NaNiMnO4 (Imma) was studied in r²SCAN, where its largest atomic spin magnetic moment equals 2.940 μB.
A 2D form of CuGaAsCl (at the lattice parameters of CuScAsCl) was studied in LDA (remark: doubtful), where its WF equals 4.28 eV.
ordered Sn0.5Si0.5O2 (Cmmm) (at the lattice parameters of GeSiO4) was studied in PBEsol, where its nearest-neighbor distance averaged over all atoms equals 1.755 Å and its average distance from the Sn site to its 6 nearest neighbors equals 1.949 Å.
ReSb4 (P-1) (+1% biaxial strain in the (100) plane, other dimensions held) was studied in PBEsol, where its nearest-neighbor distance averaged over all atoms equals 2.659 Å, its min. Re–1NN distance equals 2.638 Å and its longest Re bond length in the first coordination shell equals 2.741 Å.
hcp Nb was studied in PBEsol, where its atomic volume equals 18.0 Å3/atom. In the lab, Nb (Im-3m) shows a volume of 18.56 Å³/atom (diffraction).
SnReSTe3 (P3m1) (pressurized to 2 GPa) was studied in PBE+D3(BJ), where its calculated band-gap energy equals 0.00 eV.
Within PBEsol, KCo2Ga9 (P6/mmm) is found to have a formation energy per atom of -0.29 eV/atom.
V2CO (P-6m2) was studied in SevenNet-0 (machine-learned potential) (remark: doubtful: it relaxed to a cell whose proportions differ from the given one's by over 8%), where its stiffness matrix element C11 equals 118.1 GPa, its stiffness matrix element C12 equals 288.1 GPa, its stiffness matrix element C13 equals 143.4 GPa, its stiffness matrix element C33 equals 434.6 GPa and its stiffness matrix element C44 equals 2.10 GPa.